Simulation summary

KScHf3CN4 (R3m), (0001) surface
functional: DFT (r2SCAN)
remark: may be polar
surface energy: 1.80 J/m2

Ni33Ta8Te8 (P4mm, tetragonal)
functional: DFT (r2SCAN)
formation energy: -0.28 eV/atom

Be3BN3 (P63mc, hexagonal)
functional: DFT (r2SCAN)
density: 2.91 g/cm³
energy above competing phases: 161 meV/atom
cohesive energy: 5.67 eV/atom

ScYC (F-43m, cubic)
functional: DFT (r2SCAN)
shear modulus: 40 GPa
Young's modulus: 102 GPa

orthorhombic strontium tin oxide (Pnma, orthorhombic)
functional: hybrid DFT (HSE06)
volume: 13.2 Å³/atom
lab value: volume 13.13 Å³/atom (diffraction)

InLa3Se6 (P21212, orthorhombic)
functional: the study of doping limits (r2SCAN, against HSE06's band edges)
p-type doping limit above the valence-band top: 0.09 eV
n-type doping limit below the conduction-band bottom: -0.18 eV

LiCu5Mg3Zn4Al4Se16 (P1), (-112) surface
functional: DFT (r2SCAN)
surface energy: 0.49 J/m2

Sn4Ir(01-12) surface (P3121, trigonal)
functional: DFT (r2SCAN)
surface energy: 0.79 J/m2

Ti4Mg3N4 (P-3m1, trigonal)
functional: DFT (r2SCAN)
formation energy: -1.31 eV/atom

Ni13La4Br (R-3m, rhombohedral)
functional: DFT (r2SCAN)
density: 7.29 g/cm³
energy above competing phases: 56 meV/atom
cohesive energy: 4.67 eV/atom
states at Fermi level: 0.53 per eV per atom

cesium strontium iodide (Cmcm, orthorhombic)
functional: hybrid DFT (HSE06)
calculated band gap: 4.84 eV

Mg2GeSeBrCl3 (P3m1)
functional: DFT (r2SCAN)
bulk modulus: 15 GPa